Calculated properties

HSE06+D3 predicts that Cd6Yb in I23 has a formation energy of -0.23 eV per atom. LAK predicts that CdCsSe3Sm in Cmcm has a formation energy of -1.57 eV per atom. BEEF-vdW predicts that GeLi2Zn in F-43m has a formation energy of -0.31 eV per atom. HSE gives HoPt3 in Pm-3m a formation energy of -1.16 eV per atom. r²SCAN+D4 gives GeLi2PbS4 in I-42m a formation energy of -0.96 eV per atom. vdW-DF2 predicts that Au2Ti in I4/mmm has a formation energy of -0.38 eV per atom. HSE06, corrected for spin-orbit coupling predicts that BiO12P3Pb3 in Cc has a formation energy of -1.88 eV per atom. DFT-LDA gives Ga2Y in P6/mmm a formation energy of -0.75 eV per atom. In the lab, Ga2Y (P6/mmm) shows a formation enthalpy of -204.3 kJ/mol (powder, high-temperature direct synthesis calorimetry). r²SCAN-L gives B1 TeYb a formation energy of -1.72 eV per atom. revPBE+D3 gives Co3Sn2S2 in R-3m a formation energy of -0.46 eV per atom. GGA-PBE gives As2Na2OTi2 in I4/mmm a formation energy of -1.25 eV per atom. GGA-PBE gives type-II clathrate Na3Si17 a formation energy of -0.01 eV per atom.